Experiment gives TiO2 (phase not stated) a band gap of 3.2 eV (bulk). Within r2SCAN+rVV10, trigonal titania (P$\bar{3}$1m) is found to have a computed VBM–CBM gap of 2.31 eV. rhombohedral OsZr$_{14}$Sb (R$\bar{3}$m) was studied in r2SCAN (remark: the magnetic order is undecided), where its max. atomic moment equals 0.32 μB, its magnetisation μ$_{0M}$ equals 0.00 T, its modulus of the electron spin polarization P(E$_{F}$) equals 0.0 % and its min(E$_{non}$-FM) − E$_{FM}$ equals -0.6 meV per magnetic atom. monoclinic MgBaAs$_{2}$O$_{7}$ (P2$_{1}$/c) (gap: G0W0, wavelength: 205, thickness: 500) was studied in r2SCAN+rVV10 with independent particles and G0W0's gap, where absorption reaches 1 per μm (remark: by direct transitions alone, 0.35 eV above the indirect gap), where its photon energy at α = 1 × 10⁴ cm⁻¹ equals 7.34 eV. Within r2SCAN+rVV10, Ba2CaI3Cl3 (P31m) is found to have a net spin moment of 0.00 μB per atom. trigonal Ag$_{2}$LiCs$_{3}$Te$_{3}$ (P3m1) was studied in r2SCAN+rVV10, where its formation energy per atom equals -0.92 eV per atom. Within HSE06, trigonal InCuCaP$_{2}$ (P3m1) is found to have a volume per atom of 20.9 Å^3/atom. orthorhombic PdSc$_{3}$C$_{4}$ (Immm) was studied in r2SCAN, from the optical spectrum, where its plasma frequency ω$_{p}$ of the free electrons equals 2.89 eV. rhombohedral Th$_{2}$GeN$_{2}$Se$_{2}$ (R$\bar{3}$m) was studied in r2SCAN+rVV10, where its formation energy per atom equals -1.62 eV per atom. Experiment gives ReTeS (F-43m) a volume of 21.19 Å³/atom (diffraction). Within r2SCAN, ReTeS (F-43m) is found to have a volume per atom of 21.7 Å^3/atom. Within r2SCAN, orthorhombic PbCs$_{2}$P$_{2}$ (Ibam) is found to have a net spin moment of 0.00 μB per atom. Within r2SCAN, orthorhombic Ga$_{5}$Pr$_{3}$O$_{12}$ (Pmc2$_{1}$) (remark: 4f moments left out) is found to have a net spin moment of 0.00 μB per atom. tetragonal CuKTe$_{2}$ (P4/nmm) was studied in r2SCAN, for the best-conducting or the mean polarisation, where its lowest plasmon energy ħω_p (highest-conductivity or averaged polarization) equals 2.74 eV. β-cadmium indium selenide (I$\bar{4}$) was studied in r2SCAN+rVV10 with independent particles and r2SCAN+rVV10's gap, where absorption reaches 1 per μm, where its photon energy at α = 1 × 10⁴ cm⁻¹ equals 1.46 eV. rhombohedral Be$_{2}$Ni$_{2}$CoSi$_{2}$ (R$\bar{3}$m) was studied in r2SCAN, where its net spin moment equals 0.00 μB per atom. Within r2SCAN, monoclinic VS$_{3}$ (C2/m) is found to have a max. atomic moment of 0.76 μB, a magnetisation μ$_{0M}$ of 0.08 T, a modulus of the electron spin polarization P(E$_{F}$) of 81 % and a min(E$_{non}$-FM) − E$_{FM}$ of 5.8 meV per magnetic atom. monoclinic K$_{2}$MoO$_{6}$C (C2) was studied in r2SCAN, where its volume per atom equals 18.6 Å^3/atom.